PET-OMat-S (machine-learned potential) run on orthorhombic zirconium titanium chromium nitride Zr2Ti2CrN5 [Immm, no. 71], under uniaxial strain of +1.5% in the [100] direction finished: V/N = 11 A^3/atom
DFT (PBE) run on trigonal PbSi2CGe2 [P3m1, no. 156] (remark: doubtful) finished: electronic density of states near the Fermi level (within about 0.2 eV) = 0.312 states/eV per atom
PBE+D3(BJ) run on CdI2-type nickel dioxide, -1% (0001) biaxial strain finished: strain perpendicular to the (0001) plane = 0.895 %
DFT-LDA run on tetragonal Fe-Co-Pd-Ni compound FeCo3PdNi3 [P-4m2, no. 115], under uniaxial strain of -2.4% in the [001] direction finished: magnetic moment per atom = 1.2 μB/atom
DFT-LDA run on Ba3SrTe4 [Pm-3m] finished: mh* (harmonic average over directions) = 0.322 mₑ
DFT-LDA run on monoclinic ordered Ge0.5Si0.5O2 [C2, no. 5], P = 3 GPa finished: V/N = 13 A^3/atom
optB88-vdW run on trigonal InGe2SbTe5 [P3m1, no. 156] (remark: doubtful: the gap is so narrow that the bands may be crossed or inverted) finished: calculated minimum vertical band gap = 0.595 eV
r2SCAN+D3(BJ) run on monoclinic BiSb3SeTe5 [Cm, no. 8], -1% (001) biaxial strain finished: calculated minimum vertical band gap = 0.354 eV
CHGNet 0.3.0 (machine-learned potential) run on hexagonal sodium bismuthide [P63/mmc, no. 194] finished: V/N = 33 A^3/atom
PET-MAD-S 1.6 (machine-learned potential) run on rhombohedral ordered AlAs0.5Sb0.5 [R3m, no. 160] finished: V/N = 26 A^3/atom
SCAN run on tetragonal ordered Hf0.5Zr0.5O2 [P-4m2, no. 115] finished: calculated minimum vertical band gap = 4.848 eV
rev-vdW-DF2 run on trigonal Pb2MgS2Se [P-3m1, no. 164], +3% (0001) biaxial strain finished: strain energy = 12.07 meV/atom, mean biaxial stress (tension positive) = 2.461 GPa
r2SCAN meta-GGA run on MnVFeO4 [C2/c] finished: calculated E_CBM − E_VBM over the mesh k-points only (may exceed the true Eg, taken as 0 if below 0.1 eV) = 0.00 eV
PET-MAD-S 1.6 (machine-learned potential) run on hexagonal W-Sn compound WSn2 [P6222, no. 180] finished: enthalpy of formation = 0.6 eV/atom
r2SCAN+rVV10+SOC run on trigonal Te [P3121], at 1.5 GPa finished: V/N = 32 A^3/atom; vs experiment: Te (P3121) at ambient pressure: volume = 33.99 Å³/atom (diffraction)
MACE-MPA-0 (machine-learned potential) run on cubic tantalum dioxide [Pa-3, no. 205] finished: bulk modulus B0 = 292 GPa
DFT (PBE) run on orthorhombic barium zinc bismuth antimonide Ba2ZnBiSb [Ima2, no. 46], +1.2% (100) biaxial strain finished: longest Bi–neighbour distance in the first coordination sphere = 2.897 Å, strain perpendicular to the (100) plane = -0.530 %
DFT (PBEsol) run on orthorhombic FeGeSi [Fmmm, no. 69], -1.5% (001) biaxial strain finished: magnetic moment per atom = 0.0 μB/atom
MACE-MPA-0 (machine-learned potential) run on tetragonal Fe-Co-Mn compound Fe5Co4Mn [P4/mmm, no. 123] (remark: without LO-TO splitting) finished: ω_max(Γ) = 253 1/cm
DFT (PBEsol) run on trigonal cadmium mercury zinc selenide CdHgZn2Se4 [P3m1, no. 156], fixed CdHgZn2S4 cell finished: calculated minimum vertical band gap = 0.432 eV
DFT (PBE) run on rhombohedral zinc silicon nitride [R-3m, no. 166] (remark: without LO-TO splitting) finished: ω_max(Γ) = 704 1/cm
HSEsol run on monoclinic SnSi2GeSe8 [P2, no. 3] finished: calculated VBM–CBM gap = 2.1 eV
PET-OMat-S (machine-learned potential) run on rhombohedral In6AlAs4Sb3 [R3m, no. 160] finished: softest optical mode frequency at q = 0 (negative if unstable) = 21.38 1/cm
rSCAN run on tetragonal ordered Hf0.4Ti0.6N [I4/mmm, no. 139] finished: V/N = 10 A^3/atom